[DFT (PBEsol)] BaMg14Ga (space group Amm2): average DOS within approximately ±0.4 eV of the Fermi level = 0.490 states/eV per atom
[DFT (PBEsol)] beta-Sn (space group I41/amd), (110) surface, 8.2 Å film: γ_surf = 0.65 J/m2; vs experimental value: Sn (I41/amd): mean surface energy 0.68 J/m² (at the melting point)
[LDA (VWN)] fct FePt, (110) surface plane, 5.7-Å-thick slab: average DOS within approximately ±0.2 eV of the Fermi level = 1.078 states/eV per atom, maximum local spin moment = 3.108 μ_B
[PBE+D3(BJ)] InGaSe2 (space group P-3m1), 2D form, number of layers: 1: energy of cleavage = 0.30 J/m2
[r2SCAN meta-GGA] SnHfO4 (space group Cmmm), (100) surface, 6.8 Å film: CBM depth below vacuum = 5.67 eV
[DFT-LDA] 3R-WS2 (space group R3m), 2D form, layer count 2: directional harmonic mean hole mass ⟨1/mh*⟩⁻¹ = 0.910 m_0
[PET-OMAD-S (machine-learned potential)] B1 PbSe, (001) surface plane, 15.4-Å-thick slab: γ_surf = 0.25 J/m2
[DFT-LDA] RuIr (space group P-6m2), neutral V_{Ru} defect, 36-atom supercell: average DOS within approximately ±0.4 eV of the Fermi level = 0.917 states/eV per atom
[PW91] Ca2SrMgSi2 (space group P21/c), La_{Ca} defect (8-fold site), substituted fraction x = 1/8 (remark: doubtful): net spin magnetic moment per cell = 0.262 μ_B, maximum local spin moment = 0.042 μ_B
[r2SCAN meta-GGA] CoNi3Si4 (space group Pm), Pt_{Ni} defect (site 1 of 3), substituted fraction x = 1/12: average DOS within approximately ±0.4 eV of the Fermi level = 0.269 states/eV per atom
[DFT-LDA] rock-salt BaS (space group Fm-3m), (110) surface, 8.9 Å film: γ_surf = 0.77 J/m2
[DFT (PBE)] NiSnSb2 (space group R3m), (11-20) surface plane, 8.4-Å-thick slab: γ_surf = 0.14 J/m2
[r2SCAN meta-GGA] Ti3NbCN3 (space group R3m), (11-20) surface, 7.6 Å film: vacuum work function = 3.24 eV
[HSE06@PBE] YGe2NbO8 (space group I-4): calculated maximum bandgap in the neighbourhood of the Fermi energy = 4.916 eV, calculated energy gap between occupied and unoccupied states = 4.916 eV
[PET-MAD-S 1.6 (machine-learned potential)] AuGaAl (space group R-3m) (remark: without LO-TO splitting): highest phonon wavenumber at q = 0 (without LO–TO splitting) = 261 cm^-1
[DFT-LDA] marcasite-type FeP2 (space group Pnnm), (010) surface plane, 11.2-Å-thick slab (remark: doubtful): CBM depth below vacuum = 5.37 eV
[DFT (PBEsol)] wurtzite CuI (space group P63mc), neutral I interstitial, 36-atom cell: largest atomic shift in the host crystal = 2.639 Å
[HSE06@PBE] KNaSe (space group Pnma): calculated minimum direct band gap = 2.875 eV
[PBE+D3(BJ)] WMoS2Te2 (space group P3m1): calculated energy gap between occupied and unoccupied states = 0.000 eV
[r2SCAN meta-GGA] NaBiSO (space group I41md): theoretical density = 6.086 g/cc, nearest-neighbor distance averaged over all atoms = 2.406 Å, unit cell dimension a = 5.372 Å, length of lattice vector c = 10.59 Å, mean nearest-neighbour (NN) distance of sulfur for a coordination number of 6 = 2.778 Å, mean nearest-neighbour (NN) distance of oxygen for a coordination number of 6 = 2.592 Å
[PW91] Cu2Al3, slab cut parallel to the (0001) plane, t ≈ 10 Å, outermost Al atoms replaced with Ir: calculated VBM–CBM gap = 0.00 eV
[DFT (PBE)] RbNa2BO3 (space group Pmmn): atomic volume = 14.3 A^3/atom; vs experimental value: volume 13.81 Å³/atom (diffraction)
[DFT-LDA] RbSn2AsBr2 (space group P-6m2), Se_{Br} defect, substituted fraction x = 1/8 (remark: doubtful): net spin magnetic moment per cell = 0.000 μ_B, maximum local spin moment = 0.000 μ_B
[DFT-LDA] MgPbO2 (space group P4mm), 2D form, layer count 2: calculated VBM–CBM gap = 2.20 eV